Computed values

- FePtNi2 in P4/mmm, tetragonal: DFT (PBEsol) DOS near EF (about ±0.2 eV) 0.838 states/eV per atom, mean Fermi velocity ⟨vF⟩ 3.146 10⁵ m/s, degree of spin polarisation around EF -56.38 %, Hill shear modulus 109.9 GPa, isotropic Young's modulus in the Voigt–Reuss–Hill (VRH) scheme 285.2 GPa, elastic stiffness coefficient c11 335.9 GPa
- MgBi2HfO6 in R3, +3% shear strain between [11-20] and [0001]: DFT (r2SCAN) (remark: without LO-TO splitting) ω_max(Γ) 697 cm-1
- β-cristobalite-type germanium dioxide in I-42d, tetragonal, (001) biaxial strain, ε = +2%: hybrid DFT (HSE06) calculated Eg^dir 5.956 eV; vs experiment: unstrained GeO2 (rutile, P42/mnm): band gap = 4.6 eV (single crystal, spectroscopic ellipsometry)
- Ti4ZrN4 in I4/m, tetragonal, cell parameters taken from Hf4ZrN4: DFT (r2SCAN) wavenumber of the lowest-lying optical phonon at the Brillouin zone centre (negative if imaginary) 133.2 cm-1
- MoVC in Cmmm, orthorhombic: r2SCAN+SOC (remark: doubtful: it includes the strain energy of another functional's geometry) ΔHf -0.30 eV per atom
- RbScTe2 in P63/mmc, hexagonal, biaxially strained by +1.6% in the (0001) plane, cell otherwise fixed: DFT-LDA strain energy 3.363 meV/atom, average in-plane stress (σxx + σyy)/2 (tensile > 0) 1.263 GPa
- 2H-tungsten diselenide in P63/mmc, hexagonal, applied [11-20]–[0001] shear of +5.4%: HSE06+D3(BJ) calculated Eg^dir 1.938 eV; vs experiment: unstrained WSe2 (2H, P63/mmc): smallest direct gap = 1.78 eV (single crystal, 117 K, A exciton series limit, n = 2 to 5, thickness above 200 nm, exciton absorption series)
- VCuAl2 in P4/mmm, tetragonal, cell parameters taken from VPtAl2: DFT-LDA DOS near EF (about ±0.2 eV) 0.458 states/eV per atom, mean Fermi velocity ⟨vF⟩ 3.615 10⁵ m/s